First-principles data

DFT-PBE predicts that Ca₃MoN₄ [I4̄2m, No. 121] has a density ρ of 3.30 g/cc, an energy above the convex hull of competing phases of 14 meV atom⁻¹ and an energy of cohesion of 5.08 eV atom⁻¹.
DFT-HSE06 gives CeFeO₃ orthoferrite a ΔHf of -2.7 eV atom⁻¹.
r²SCAN+U+rVV10 gives Ag7Fe2O2Cl9 [Immm] a cell volume per atom of 19 A^3/atom.
DFT-r2SCAN predicts that Sr₂FeMoO₆ [Fm3̄m, No. 225] has a cell volume per atom of 12 A^3/atom. Experiment gives Sr2FeMoO6 (I4/mmm) a volume of 12.28 Å³/atom (diffraction).
DFT-r2SCAN predicts that La₄Bi₃ [I4̄3d, No. 220] has a cell volume per atom of 35 A^3/atom.
DFT-r2SCAN gives Sr₂BiFeO₆ [C2/m, No. 12] a density ρ of 6.73 g/cc, an energy above the convex hull of competing phases of 25 meV atom⁻¹ and an energy of cohesion of 4.87 eV atom⁻¹.
harmonic phonons (r²SCAN+U+rVV10, with PBE+U's Born charges) gives KMnO₂ [C2/m, No. 12] a r2SCAN+U frequency of the lowest zone-center optical mode (imaginary reported as negative) of 131 cm⁻¹, an ω_max(Γ) (r2SCAN+U, no LO-TO splitting) of 592 cm⁻¹, a min ωph(q) over cell-doubling q (r2SCAN+U, < 0 if imaginary) of 63 cm⁻¹, an imaginary soft-mode frequency from r2SCAN with a Hubbard U correction (most negative value, 0 if none) of 0 cm⁻¹, an upper limit of the r²SCAN+U phonon spectrum of 689 cm⁻¹ and an average phonon frequency (r2SCAN+U) of 312 cm⁻¹.
DFT-r2SCAN gives FePd [Fd3̄m, No. 227] a largest site-resolved magnetic moment of 3.20 Bohr magnetons, a Js of 1.43 T, a Fermi-level spin polarization magnitude of 63 % and an E(lowest non-FM order) − E(FM) of 88 meV per magnetic atom. In experiments on FePd (CuAu (L1_0) type, ordered, P4/mmm), the ordered moment is 2.9 μB (for Fe, extrapolated to 0 K, neutron diffraction and magnetization). In experiments on FePd (P4/mmm), the saturation magnetisation is 1.382 T.